Computed values

Calculations on a neutral O vacancy (VO) (next to 2 Hf and 1 Ti) in TiWHf₂O₈ (Cmmm) (supercell of 24 atoms) with DFT (LDA) yield a density of states within about 0.4 eV of the Fermi level of 0.539 states/eV per atom.

With DFT (LDA), we obtain for Ga substituting for Sn in SnPS3 (R-3) (1 in 6) (remark: doubtful) a net spin moment of the cell of 0.250 μB and a largest spin moment on one atom of 0.073 μB.

Calculations on Ca₂SbBr(112̄0) surface (P6̄m2) (film thickness 7.9 Å) with SCAN (remark: doubtful: it includes the strain energy of another functional's geometry) yield a surface energy of 0.34 J/m².

Calculations on a N-for-O substitution (NO) (site 1 of 3) in B-ditantalum pentoxide (C2/c) (with 5% nitrogen) with DFT (LDA) yield a net spin moment of the cell of 1 μB and a largest spin moment on one atom of 0.631 μB.

Calculations on the (100) surface of KLaTiO4 (P4/nmm) (9.5 Å film) with DFT (LDA) (remark: doubtful: it includes the strain energy of another functional's geometry) yield a surface energy of 1.10 J/m².

Calculations on a sheet of In4TeSeS2 (Pm) (1 layer) with r2SCAN+D4 (remark: doubtful) yield an ionization potential of 5.86 eV.

Calculations on GeSi₂(112̄0) surface (P3m1) (slab thickness 3.9 Å, H-passivated) with HSEsol yield a calculated band gap of 2.83 eV.

With DFT-PBE, we obtain for neutral antisite Fe on the Bi sublattice (FeBi) in rhombohedral bismuth iron oxide (R3c) (supercell of 30 atoms) a net spin moment of the cell of 5 μB and a largest spin moment on one atom of 3.641 μB.

Calculations on TiZrHfN₃ (Imm2) with PET-MAD-S 1.6 (machine-learned potential) yield a volume of 11.2 Å³ per atom.

With DFT-PBEsol, we obtain for fcc cobalt metal(0 0 1) surface (film thickness 19.1 Å) a density of states within about 0.2 eV of the Fermi level of 1.129 states/eV per atom, a spin polarisation near the Fermi level of -73.63 % and a largest spin moment on one atom of 1.845 μB.

Calculations on the (11-20) surface of PbSi2 (P3m1) (4.2 Å film) with rev-vdW-DF2 (remark: doubtful: it includes the strain energy of another functional's geometry) yield a surface energy of 0.70 J/m².

With HSE06@PBE, we obtain for Te₈S(1 0 0) surface (C2) (film thickness 3.7 Å) an ionization potential of 5.32 eV.

With DFT-r2SCAN, we obtain for the (110) surface of half-Heusler NiMnSb (F-43m) (4.1 Å film) a net magnetic moment of 1.37 μB per atom.

In the lab, C (Fd-3m) shows a volume of 5.67 Å³/atom (293 K, diffraction). Calculations on bct C (I4/mmm) with DFT-PBE yield a volume of 6.0 Å³ per atom.

Calculations on SiGe₂N₄(0 1 0) surface (P2₁/m) (film thickness 4.5 Å) with DFT-PBEsol yield a mean distance to the nearest neighbour of 1.733 Å, a distance between the film's outermost nuclei of 3.743 Å and a shortest distance between two atoms of 1.624 Å.

Calculations on TaBaS₃(101̄0) surface (P6₃/mmc) (film thickness 11.7 Å) with DFT-r2SCAN yield a calculated band gap of 0.00 eV.

Calculations on h-Al₂Ti(1 0 0) surface (film thickness 5.9 Å) with DFT-PBE yield a density of states within about 0.2 eV of the Fermi level of 0.700 states/eV per atom.

Calculations on ordered Pt₂Ge₀.₅Si₀.₅ (C2/m) with DFT-PBEsol yield a density of states within about 0.2 eV of the Fermi level of 0.251 states/eV per atom, a shear modulus (Hill average) of 65.95 GPa and a Young's modulus (Hill average) of 179.5 GPa.

With PBE+D3(BJ), we obtain for a S-for-Se substitution (SSe) (next to 3 Mo) in MoTiSe₄ (P6̄m2) (on 1 of 16 sublattice sites) a lattice constant a of 3.346 Å, a lattice constant c of 12.47 Å, a mean distance from the doped site to its 3 nearest neighbours of 2.416 Å and a change in volume per atom of -0.681 %.

Calculations on a sheet of Bi4Sb2Te9 (C2/m) (2 layers) with PET-OMAD-S+D3(BJ) (machine-learned potential) yield a cleavage energy of 0.75 J/m².

With HSE06@PBE, we obtain for a neutral S interstitial (Sᵢ) in ordered Mg₀.₇₅Cd₀.₂₅S (R3m) (32-atom supercell at -1.5% (111) epitaxial strain) a calculated widest gap near the Fermi level of 3.251 eV and a calculated gap between filled and empty levels of 3.251 eV.

Calculations on a Te-for-P substitution (TeP) (site 1 of 4) in ordered In₀.₂₅Ga₀.₇₅P (R3m) (on 1 of 16 sublattice sites) with PET-OMat-S (machine-learned potential) yield a substitution energy of 0.71 eV.

Calculations on ordered Ga₀.₅Al₀.₅Sb(112̄0) surface (R3m) (film thickness 4.3 Å) with DFT (LDA) yield a mean distance to the nearest neighbour of 2.592 Å, a distance between the film's outermost nuclei of 2.769 Å and a shortest distance between two atoms of 2.577 Å.

Calculations on a Bi-for-Sn substitution (BiSn) in ordered Sn₀.₅Ge₀.₅S (Pmn2₁) (with 12.5% bismuth) with rev-vdW-DF2 yield a lattice constant a of 3.846 Å, a lattice constant b of 11.14 Å, a lattice constant c of 4.218 Å, a mean distance from the doped site to its 3 nearest neighbours of 2.719 Å and a change in volume per atom of -0.615 %.

When bulk HfSe2 (P-3m1) is measured, the band gap is 1.1 eV. With HSE06@PBE, we obtain for hafnium(IV) selenide(0 0 1) surface (P2₁/c) (film thickness 6.6 Å) a calculated band gap of 2.27 eV.

Calculations on a Ge-for-Si substitution (GeSi) (next to 2 Si, 3 Ti and 4 Zr) in ordered Zr₀.₅Ti₀.₅Si (Pmn2₁) (on 1 of 16 sublattice sites) with DFT (LDA) (remark: doubtful: it includes the strain energy of another functional's geometry) yield a substitution energy of 0.34 eV.

Calculations on a Cr-for-Fe substitution (CrFe) in iron diindium tetrasulfide (I4₁/amd) (on 1 of 4 sublattice sites) with DFT-PBE yield a density of states within about 0.4 eV of the Fermi level of 0.443 states/eV per atom, a spin polarisation near the Fermi level of -36.57 %, a net spin moment of the cell of 15.95 μB and a largest spin moment on one atom of 3.420 μB.

Calculations on a S-for-I substitution (SI) (site 2 of 3) in a sheet of ordered MgI₀.₇₅Br₁.₂₅ (with 16.7% sulfur) with HSE06@PBE yield a calculated widest gap near the Fermi level of 3.617 eV, a calculated gap between filled and empty levels of 1.466 eV, a net spin moment of the cell of 1 μB and a largest spin moment on one atom of 0.349 μB.

Calculations on Sr₂Cs₅Sb₃ (I4/mmm) with PET-OMat-S+D3(BJ) (machine-learned potential) yield a volume of 47.8 Å³ per atom.

With DFT-PBEsol, we obtain for Zn₂Mg₅O₇(0 0 1) surface (C2/m) (film thickness 13.2 Å) an ionization potential of 4.53 eV.

With rVV10, we obtain for PaCl5 (C2/c) a calculated widest gap near the Fermi level of 2.212 eV and a calculated gap between filled and empty levels of 2.212 eV.

Calculations on elemental sulfur (P3₁21) with PBE+D3(BJ) (remark: doubtful) yield a lattice constant a of 4.270 Å.